We ran DFT (LDA) on Ruddlesden-Popper O4Sr2Zr (remark: doubtful) and found that its electron effective mass m* is 0.50 m_0.
When orthorhombic ordered W0.5Mo0.5O3 in #35 (relaxed from Cmm2 form 2) is calculated with SCAN (remark: doubtful: a label or description may not fit the structure that was computed), the E_form is -2.2 eV per atom.
When trigonal C3N3Nb4Zr2 in #156 is calculated with DFT (LDA), the average volume per atom is 11 Å³/atom.
We ran DFT (LDA) on trigonal Ga3InSSe3 in #156 and found that its electron effective mass m* is 0.10 m_0.
We ran optB88-vdW on rock-salt HgTe in Fm-3m (started as rocksalt) (remark: doubtful: it includes the strain energy of another functional's geometry) and found that its total energy with respect to the P3121 structure is -5.97 meV per atom.
When rhombohedral Al2As3Ga2Sb in #160 is calculated with HSE06@PBE, the calculated energy gap is 1.0 eV.
We ran r2SCAN0 on ceria (cerium dioxide) in #225 and found that its calculated direct gap Eg,dir is 4.768 eV. When it is measured, the smallest direct gap is 3.27 eV (cubic fluorite, powder, UV-vis absorption).
We ran LDA+U on orthorhombic Hf2MgO5 in #63 and found that its electron effective mass m* is 0.48 m_0.
We ran GW (G0W0 from PBEsol) on tetragonal InN2Y in #129 and found that its calculated energy gap is 1.3 eV.
We ran PBE+D3(BJ) on trigonal NbSe8Ti2W in #156 (P = 6 GPa) and found that its cell parameter a is 3.322 Å, its cell parameter along the c axis is 23.79 Å, its D_calc is 7.335 g/cm³ and its average nearest-neighbor distance is 2.528 Å.
When monoclinic cadmium metastannate (CdSnO3) in #12 (+2% isotropic strain within the (001) plane) is calculated with DFT (LDA) (remark: doubtful), the E_strain is 6.253 meV per atom.
When SnGe in F-43m is calculated with revTPSS, the average volume per atom is 29 Å³/atom.
When monoclinic NbW6 in #12 (+1% isotropic strain within the (001) plane) is calculated with PET-OMAD-S (machine-learned potential), the E_strain is 4.202 meV per atom and the mean biaxial stress (tension positive) is 4.217 GPa.
When In8P3As5 in R3m is calculated with DFT-PBEsol, the cell parameter a is 4.252 Å, the cell parameter along the c axis is 83.25 Å, the D_calc is 5.296 g/cm³ and the average nearest-neighbor distance is 2.588 Å.
When Al2AsSb in P-4m2 (-1% uniaxial strain along [100]) is calculated with DFT-PBEsol, the average volume per atom is 26 Å³/atom.
When tetragonal manganese distannide (MnSn2) in #140 (ε = +1% along [100], all other strain components zero) is calculated with DFT-PBE, the average nearest-neighbor distance is 2.782 Å, the shortest bond length from Sn to its first coordination sphere is 2.823 Å and the longest Sn–X distance (X = first-shell neighbor) is 3.529 Å.
We ran DFT-r2SCAN on monoclinic ordered Ge0.4Si0.6 in #12 (-1% isotropic strain within the (001) plane) and found that its directional harmonic mean hole mass ⟨1/mh*⟩⁻¹ is 0.178 m_0, its E_strain is 2.706 meV per atom and its mean biaxial stress (tension positive) is -1.962 GPa.
When alpha-AlF3 in R-3c is calculated with DFT-PBE, the calculated direct gap Eg,dir is 7.557 eV. Experimentally, it has a band gap of 11.0 eV (approximate value).
When rhombohedral Li2O6PTa in #148 is calculated with DFT-PBE, the static dielectric constant κ is 50.
We ran GFN1-xTB (tight binding) on tetragonal tungsten triselenide (WSe3) in #130 (-3% isotropic strain within the (001) plane) and found that its average volume per atom is 26 Å³/atom.
We ran DFT (LDA) on monoclinic As4CoMn in #10 (+1% isotropic strain within the (001) plane) and found that its DOS near EF (about ±0.2 eV) is 0.533 states/eV per atom, its spin polarization near EF is -55.04 % and its maximum local spin moment is 0.605 Bohr magnetons.
We ran DFT-PBE on BaAl2TiO6 in R32 and found that its D_calc is 4.973 g/cm³, its average nearest-neighbor distance is 1.932 Å, its cell parameter a is 5.346 Å, its cell parameter along the c axis is 13.56 Å and its mean bond length between the Ti site and its 3 nearest neighbours is 1.901 Å.
When CuCo6Ni5 in P3m1 is calculated with EAM (force field), the lowest zone-centre optic mode frequency (negative when imaginary) is 33.99 cm⁻¹.
We ran DFT-r2SCAN on monoclinic ordered Mg0.5Zn0.5O in #12 (P = 7.5 GPa) and found that its average volume per atom is 9 Å³/atom.
When rhombohedral scandium aluminate (ScAlO3) in #155 is calculated with DFT-PBE, the average volume per atom is 10 Å³/atom. As measured, ScAlO3 (Pnma) has a volume of 9.30 Å³/atom (diffraction).
When trigonal Al3B3N5P in #156 is calculated with PBE+D3(BJ), the lowest zone-centre optic mode frequency (negative when imaginary) is 21.43 cm⁻¹, the ε∞ (isotropic average) is 6.878 and the long-wavelength refractive index n∞ averaged over polarisation directions is 2.623.
When orthorhombic CdO3V in #65 is calculated with revTPSS, the net magnetic moment μ is 0.2 Bohr magnetons per atom. Measurements on CdO3V (Pnma) find a net moment of 0.2 μB/atom (roughly, at 2 K, by SQUID magnetometry, on a polycrystal).
When monoclinic NO6PRb2 in #6 is calculated with DFT-PBEsol, the E_form is -1.6 eV per atom.
When hexagonal N3Nb2V in #187 (under biaxial strain of +3.6% in the (0001) plane, other dimensions fixed) is calculated with CHGNet 0.3.0 (machine-learned potential), the E_strain is 44.85 meV per atom and the mean biaxial stress (tension positive) is 17.76 GPa.
When CdCl2-type cadmium(II) bromide in #166 is calculated with PBE+D3(BJ), the calculated direct gap Eg,dir is 2.940 eV. As measured, it has a band gap of 4.47 eV.
When FeCo5O8 in R-3m is calculated with DFT-r2SCAN, the net magnetic moment μ is 0.0 Bohr magnetons per atom.
When NdGa3 in Pm-3m (-1.6% biaxial strain in the (001) plane) is calculated with r2SCAN+rVV10 (remark: doubtful: differences from other cells or methods may come from unequal k-meshes, smearings or other settings), the maximum local spin moment is 3.051 Bohr magnetons.